{"compound": "B5 Lu1 Ta4", "space_group": "Imma", "method": "DFT (PBE)", "ΔEf [eV per atom]": -0.73}
{"compound": "Co4 Cu1 Fe1 S6", "space_group": "C222", "method": "r2SCAN meta-GGA", "cell volume per atom [Å3/atom]": 17.9}
{"compound": "Cl6 Cs1 In1 Sn1", "space_group": "Pna21", "method": "a fit to the RPA's screening (on r2SCAN's bands)", "screening wavenumber [Å⁻¹]": 1.18}
{"compound": "Ag3Cr2F12", "space_group": "P-3", "method": "r2SCAN+U", "ΔEf [eV per atom]": -2.10}
{"compound": "MgSnN2", "space_group": "Pmc21", "method": "r2SCANh", "net magnetization [Bohr magnetons per atom]": 0.00}
{"compound": "Br1 Lu1 O1", "space_group": "Pmmn", "method": "G0W0 from r2SCAN", "minimum direct gap from r²SCAN-based G₀W₀ [eV]": 6.88, "lowest direct bandgap relative to the fundamental bandgap (one-shot GW from r2SCAN) [eV]": 0.00}
{"compound": "Er2RhPtH", "space_group": "P4/mmm", "method": "r2SCAN meta-GGA", "mass per unit volume [g/cm³]": 12.78, "density of states at the Fermi level [per eV per atom]": 0.386}
{"compound": "Ca2 N2 Np1", "space_group": "P63/mmc", "method": "r2SCAN meta-GGA", "mass per unit volume [g/cm³]": 5.79, "energy above the convex hull of competing phases [meV per atom]": 41, "atomization energy per atom [eV per atom]": 4.80, "density of states at the Fermi level [per eV per atom]": 0.39}
{"compound": "CsAgCl2", "space_group": "I4/mcm", "method": "HSE06 hybrid DFT", "theoretical band-gap energy [eV]": 3.56, "observed": "CsAgCl2 (Cmcm): optical gap = 4.38 eV (powder, indirect, microcrystals grown with NaCl additive (Na/Ag = 0.5), Tauc plot)"}
{"compound": "K2 Mo1 O4", "space_group": "C2/m", "method": "DD-r2SCANH with spin-orbit coupling", "DD-r2SCANH minimum direct gap minus fundamental gap [eV]": 0.15}
{"compound": "C4 La1 N8 Rb1 Si1", "space_group": "I-4", "method": "r2SCAN meta-GGA", "ΔEf [eV per atom]": -0.61}
{"compound": "Al1 B2 Li2", "space_group": "P-6m2", "method": "DFT (PBE)", "net magnetization [Bohr magnetons per atom]": 0.00}
{"compound": "Li5 Ni2 O8 Sb1", "space_group": "C2/m", "system": "double counting: following, kelvin: 600", "method": "PBEsol+DMFT at 600 K", "share of the density of states projected onto magnetic ions at the poorer edge of that gap [%]": 46}
{"compound": "Li2Pd2PtS4", "space_group": "C2/m", "method": "r2SCAN+rVV10", "ΔEf [eV per atom]": -0.76}
{"compound": "As1 S2 Tl1", "space_group": "P-1", "system": "spin-paired calculation", "method": "r2SCAN+rVV10", "G [GPa]": 6, "modulus of elasticity [GPa]": 16}
{"compound": "Be2 Ca1 N2", "space_group": "I4/mmm", "method": "r2SCAN meta-GGA", "cell volume per atom [Å3/atom]": 8.9, "observed": "Be2 Ca1 N2 (I4/mcm): volume = 10.64 Å³/atom (diffraction)"}
{"compound": "Tl2SnTe2", "space_group": "P1", "system": "no spin", "method": "r2SCAN+rVV10", "mass per unit volume [g/cm³]": 7.77, "atomization energy per atom [eV per atom]": 2.93}
{"compound": "Br4 Cr1 Fe1", "space_group": "P21/c", "method": "r2SCAN+U+rVV10", "ΔEf [eV per atom]": -0.89}
{"compound": "Be1 I4 Mg1", "space_group": "I41/a", "system": "gap: HSE06", "method": "the Bethe-Salpeter equation (on r2SCAN's bands)", "Eb^BSE (lowest singlet exciton) [eV]": 0.436}
{"compound": "F6 Lu1 Sc1", "space_group": "Fm-3m", "method": "r2SCAN meta-GGA", "mass per unit volume [g/cm³]": 3.89, "energy above the convex hull of competing phases [meV per atom]": 38, "atomization energy per atom [eV per atom]": 5.99}
{"compound": "F11 Ge2 Tl3", "space_group": "I4/mmm", "method": "r2SCAN meta-GGA", "ΔEf [eV per atom]": -2.48}
{"compound": "Mn2 Ni1 O6 W1", "space_group": "R3", "method": "r2SCAN+U", "cell volume per atom [Å3/atom]": 11.2}
{"compound": "Mg3 O6 Te1", "space_group": "R-3", "method": "r2SCAN meta-GGA", "mass per unit volume [g/cm³]": 4.47, "energy above the convex hull of competing phases [meV per atom]": -49, "atomization energy per atom [eV per atom]": 4.78, "observed": "density = 4.47 g/cm³ (rhombohedral Mg3 O6 Te1 type, X-ray density)"}
{"compound": "MnTiO4", "space_group": "Cmmm", "method": "r2SCAN+rVV10", "maximum local magnetic moment [Bohr magnetons]": 2.47, "Js [T]": 0.00, "magnetic energy difference ΔE = E_other − EFM (lowest-energy other order) [meV per magnetic atom]": -11}
{"compound": "B5 O1 Sc1 Ti3", "space_group": "Cmcm", "system": "spin-paired calculation", "method": "r2SCAN meta-GGA", "G [GPa]": 211, "modulus of elasticity [GPa]": 485}
{"compound": "Bi1 Pt1 Se1", "space_group": "P213", "method": "DFT (PBEsol)", "net magnetization [Bohr magnetons per atom]": 0.00}
{"compound": "Li5BiS4", "space_group": "R-3m", "method": "r2SCAN+D4", "cell volume per atom [Å3/atom]": 18.3}
{"compound": "Cs2SeO3", "space_group": "P-3m1", "method": "r2SCAN+rVV10", "net magnetization [Bohr magnetons per atom]": 0.00}
{"compound": "Au1 In3 Sb2 Te2", "space_group": "P-4m2", "method": "r2SCAN+rVV10", "ΔEf [eV per atom]": -0.22}
{"compound": "Nb5 O11", "space_group": "P-4m2", "method": "r2SCAN meta-GGA", "cell volume per atom [Å3/atom]": 13.6}
{"compound": "NaPbGdCl6", "space_group": "P-1", "method": "r2SCAN meta-GGA", "maximum local magnetic moment [Bohr magnetons]": 6.95, "Js [T]": 0.33, "magnetic energy difference ΔE = E_other − EFM (lowest-energy other order) [meV per magnetic atom]": 0.0}
{"compound": "C1 K4 O3 Te2", "space_group": "P-3m1", "method": "HSE06 hybrid DFT", "theoretical band-gap energy [eV]": 1.88}